Calculated properties

With HSE06, we obtain for KLi2SbS4 [I-42m] a calculated band gap of 3.40 eV.
Calculations on velikite (Cu2HgSnS4) (-1.6% uniaxial deformation along [100]) with HSE06 yield a calculated band gap of 0.84 eV. Experimentally, unstrained Cu2HgSnS4 (I-42m) has a band gap of 0.83 eV (powder, UV/Vis/NIR diffuse reflectance).
Calculations on PtAu3 [P4/mmm] (on the lattice of NiAu3) with HSE12s yield a calculated band gap of 0.00 eV.
With HSE06, we obtain for Ba3Ca2SnS6 [C2, no. 5] a calculated band gap of 2.56 eV.
Calculations on InAl3As4 [P3m1] with PBEsol yield a calculated band gap of 0.96 eV.
Calculations on NiAs-type beryllium selenide with PBEsol+D3(BJ) yield a calculated band gap of 0.31 eV. Experiment gives BeSe (F-43m) a band gap of 4.2 eV.
Calculations on BaLaS2F [P4/nmm, no. 129] (+1% biaxial strain parallel to (100)) with HSE06 yield a calculated band gap of 1.31 eV.
With PBEsol, we obtain for ordered In0.6Ga0.4Sb [Cm, no. 8] a calculated band gap of 0.00 eV.
Calculations on ZrTiPt2Si2 [P-4m2, no. 115] (biaxially strained by -2.4% in the (100) plane, cell otherwise fixed) with r²SCAN+D3(BJ) yield a calculated band gap of 1.16 eV.
With HSE06, we obtain for Gd6As2PSb3 [C2/m, no. 12] a calculated band gap of 0.00 eV.
Calculations on calcium gallate [P21/m, no. 11] (in the CaAl2O4 lattice) with LMBJ yield a calculated band gap of 6.78 eV.
With HSE06, we obtain for Al3PAs2 [I-4m2, no. 119] (+2% biaxial strain parallel to (001)) a calculated band gap of 1.95 eV.
With M06-2X, we obtain for TiSi2C3 [P3m1, no. 156] a calculated band gap of 3.72 eV.
Calculations on VCu3 [I4/mmm, no. 139] (in the VNi3 lattice) with optPBE-vdW yield a calculated band gap of 0.00 eV.
With HSE12s, we obtain for yttrium monochloride [C2/m, no. 12] a calculated band gap of 0.00 eV.
With HSE06, we obtain for Rb3CuI2 [Immm, no. 71] (+0.5% biaxial strain parallel to (001)) a calculated band gap of 2.67 eV.